* InB4N2As3 (R3m, no. 160): GGA-PBEsol volume 12 Å3/atom
* Na3Nb2S11 (C2/c): GGA-PBEsol volume 24 Å3/atom
* NbMnSe5 (P21/m): r2SCAN+rVV10 (remark: not the ground state) lattice parameter along the a axis 9.194 Å, cell parameter along the b axis 3.534 Å, lattice constant c 10.51 Å, calculated density 5.853 g/cm³, mean nearest-neighbour distance 2.500 Å, interaxial angle β in the conventional cell 115.6 degrees
* C4H10Se (P1, no. 1): r2SCAN+D3(BJ) (remark: doubtful) volume 9 Å3/atom
* Pt4ZnO8 (R-3m, no. 166): CHGNet 0.3.0 (machine-learned potential) (remark: without LO-TO splitting) ω_max(Γ) 484 cm⁻¹
* C2H4N2Se2 (P21/c, no. 14): HSE06+D3 m_e* 1.05 m_0
* Hg2Zn3SSe4 (R3m, no. 160): Stillinger-Weber (force field) (remark: without LO-TO splitting) ω_max(Γ) 408 cm⁻¹
* CuAu-ordered InGaP2 (P-4m2), +1.2% biaxial strain in the (001) plane: GGA-PBEsol out-of-plane strain ε_⊥ for the (001) orientation -1.211 %
* Nb9Ir (C2/m, no. 12): r²SCAN volume 17 Å3/atom
* Mn2AgSnSe4 (I-42m, no. 121): GGA-PBEsol formation energy -0.2 eV atom⁻¹
* TiNi (P4/nmm, no. 129): r2SCAN+rVV10 formation energy -0.3 eV atom⁻¹ [expt.: TiNi (CsCl type, Pm-3m): formation enthalpy -15.9 kcal/mol (298 K)]
* UFeS3 (Cmcm, no. 63): r²SCAN (remark: doubtful: the cell isn't fully relaxed) near-Fermi-level density of states (DOS, window half-width ≈ 0.2 eV) 0.186 states/eV per atom, spin polarization near the Fermi level 45.61 %, highest spin magnetic moment among all atomic sites 3.432 μB
* Mg2ZnSn3O6 (Cm, no. 8): HSE06 computed electronic band gap 2.7 eV
* Pb4Sn3S6Se (Cm, no. 8): PET-OMAD-S (machine-learned potential) (remark: without LO-TO splitting) ω_max(Γ) 215 cm⁻¹
* Ga4AlInN6 (Cmmm, no. 65): HSE06 longest Ga bond length in the first coordination shell 2.162 Å
* Sc4FeAl3 (P4/mmm, no. 123), +2.4% biaxial strain in the (001) plane: PET-OMat-S (machine-learned potential) E(ε) − E(0) 5.391 meV atom⁻¹, average of the two in-plane principal stresses (tension taken as positive) 1.779 GPa
* α-BeI2: LDA m_e* 0.42 m_0
* Ni3Al5 (C2/m): GGA-PBEsol formation energy -0.4 eV atom⁻¹
* Cu2HgGeS4 (P1, no. 1): MACE-MPA-0 (machine-learned potential) volume 21 Å3/atom [expt.: Cu2HgGeS4 (I-42m): volume 19.84 Å³/atom (diffraction)]
* InTlF6 (R-3, no. 148), on the lattice of InRhF6: LDA m_e* 0.42 m_0
* C2CuN2Se2 (C2/m, no. 12): rVV10 near-Fermi-level density of states (DOS, window half-width ≈ 0.2 eV) 0.391 states/eV per atom, highest spin magnetic moment among all atomic sites 0.000 μB
* CS14 (R-3m, no. 166), at 2 GPa: optB88-vdW computed lowest direct band-gap energy E_dir 2.135 eV
* Cs3GaF6 (I4/mmm): LDA volume 19 Å3/atom [expt.: Cs3GaF6 (Fm-3m): volume 21.08 Å³/atom (diffraction)]
* Sc2NiAl3 (R-3m, no. 166): GGA-PBEsol compression modulus 106 GPa